DFT results

CuAlTe2 (I-42d) / HSEsol / calculated E_gap 2.24 eV; vs measured: band gap 2.06 eV (chalcopyrite, 300 K)
ilmenite sodium bismuthate(V) / AM05 / calculated E_gap 1.30 eV; vs measured: band gap 2.53 eV
Cl1 O3 Pb1 V1 (Pnma, no. 62) / r2SCAN, corrected for spin-orbit coupling / calculated E_gap 2.38 eV; vs measured: band gap 2.25 eV (powder, diffuse reflectance)
double perovskite Ba2CoWO6 / PBE+U / calculated E_gap 2.52 eV; vs measured: optical gap 2.32 eV (powder, surface photovoltage at room temperature)
gallium(III) bromide (GaBr3) (P2_1/c, no. 14) / r2SCANh / calculated E_gap 4.61 eV
KBOC (K3B6O10Cl) (R3m, no. 160), r2SCAN-optimized structure / HISS / calculated E_gap 7.68 eV
Mg3 N4 Si1 Sr1 (I4_1/a, no. 88), r2SCAN-optimized structure / DD-RSH-CAM with spin-orbit coupling / calculated E_gap 4.41 eV; vs measured: optical gap 3.9 eV (tetragonal, UCr4C4-type)
cadmium thiochromite thiospinel / HSEsol / calculated E_gap 1.79 eV; vs measured: optical gap 1.6 eV (spinel, 300 K, approximate)
As1 Rb3 S11 Ta2 (Cc, no. 9), geometry optimized at the r²SCAN+rVV10 level / G0W0@r2SCAN, plus r2SCAN's shift by spin-orbit coupling / calculated E_gap 3.29 eV; vs measured: optical gap 2.21 eV (powder, electronic absorption spectroscopy)
caesium silver indium chloride double perovskite (Fm-3m, no. 225) / rev-vdW-DF2 / calculated E_gap 0.87 eV
orthorhombic lead dichloride / optB86b-vdW / calculated E_gap 3.77 eV; vs measured: band gap 4.86 eV (orthorhombic, 5 K, from n=1 and n=2 excitons, assumed hydrogenic, exciton series)
3R-silver indium oxide, r2SCAN-optimized structure / G0W0@r2SCAN, plus r2SCAN's shift by spin-orbit coupling / calculated E_gap 1.83 eV; vs measured: band gap 1.9 eV (α, delafossite)
defect chalcopyrite mercury selenogallate (I-4, no. 82), geometry optimized at the r²SCAN+rVV10 level / HISS / calculated E_gap 2.25 eV; vs measured: band gap 1.95 eV (defect chalcopyrite, 298 K)
2H-tungsten(IV) selenide, geometry optimized at the r²SCAN+rVV10 level / r2SCANh / calculated E_gap 1.58 eV; vs measured: band gap 1.2 eV (2H, bulk, indirect)
spinel LiTi2O4 (Fd-3m) / vdW-DF2 / calculated E_gap 0.00 eV
orthorhombic lead dibromide, geometry optimized at the r²SCAN+rVV10 level / G0W0@r2SCAN / calculated E_gap 4.68 eV; vs measured: band gap 4.23 eV (from exciton spectrum)